## orthorhombic ordered Hf₀.₇₅Zr₀.₂₅O₂ (No. 47)
r2SCAN meta-GGA results
remark: doubtful: it includes the strain energy of another functional's geometry
ΔHf: -3.82 eV atom⁻¹

## rock-salt NaI
r2SCAN meta-GGA results
melting temperature Tm: 839.5 K
experimental value: melting point = 933 K (evaluated literature value)

## tetragonal KBiTi₂O₆ (No. 123), under 2.5 GPa pressure
DFT (PBEsol) results
remark: doubtful
effective mass of electrons: 0.68 m_e

## trigonal HgO (No. 154), +0.75% [11̄00] uniaxial strain
PBE+D3 results
E_strained − E_unstrained: 0.183 meV per atom
stress along the uniaxial loading direction (positive for tension): 0.485 GPa

## Li2CuF4 (P21/c)
DFT (PBE) results
remark: doubtful
harmonic mean of the directional hole effective masses: 5.422 m_e

## cubic Ir₃ZnN (No. 221)
HSEsol results
theoretical band-gap energy: 0.00 eV

## tetragonal Pb₂TiTaO₆ (No. 123)
SCAN results
remark: doubtful: it includes the strain energy of another functional's geometry
ΔHf: -2.46 eV atom⁻¹

## Mo2C (Pbcn), +1% biaxial strain in the (001) plane
DFT (PBE) results
unit-cell parameter a: 4.786 angstrom
cell length b: 6.122 angstrom
cell parameter along the c axis: 5.176 angstrom
calculated density: 8.930 g/cm3
average nearest-neighbor distance: 2.094 angstrom
minimum first-shell distance around Mo: 2.094 angstrom
experimental value: Mo2C (Pbcn): a = 4.731 Å (powder XRD, on the paper's own axes); unstrained Mo2C (α, Pbcn): density = 8.9 g/cm³